First-principles data

r²SCAN+D4 predicts that C6H4N2O4 (P21/c) (at 1.5 GPa) has a volume of 9 Å³/atom. Measurements on C6H4N2O4 (P21/c) at ambient pressure find a volume of 10.37 Å³/atom (90 K, diffraction).
HSE06 gives TiRu4Al3 (P4/mmm) a computed band gap of 0.0 eV.
GGA-PBEsol predicts that ordered Cd0.2Zn0.8Se0.4Te0.6 (C2/m) (at p = 1.5 GPa) has a volume of 21 Å³/atom.
GGA-PBEsol predicts that ordered Ge0.5Sn0.5Se0.75Te0.25 (P4mm) has a formation energy of -0.3 eV/atom.
PET-OMat-S (machine-learned potential) gives Ag4In4Se5S3 (P1) (+1% biaxial strain in the (001) plane) a volume of 28 Å³/atom.
r²SCAN gives Cr2Fe5Pd3 (P2/m) (remark: doubtful) a net magnetic moment of 0.9 μB/atom.
r²SCAN predicts that LaSb2O4Cl (P4/mmm) has a volume of 17 Å³/atom.
SevenNet-0+D3(BJ) (machine-learned potential) gives HfGe2SiO8 (Immm) a volume of 10 Å³/atom.
r²SCAN gives Sn2TiPbO6 (P4mm) a mean electron effective mass of 0.41 m_e.
r²SCAN predicts that Sn2Pb2SSe3 (P3m1) has a computed smallest direct gap of 1.124 eV.
PET-OMAD-S (machine-learned potential) gives Zr2CuAsP (P3m1) (at p = 2.5 GPa) a volume of 16 Å³/atom.
GGA-PBEsol predicts that KH2PO3Te (Cm) has an elastic Debye temperature of 267.4 K.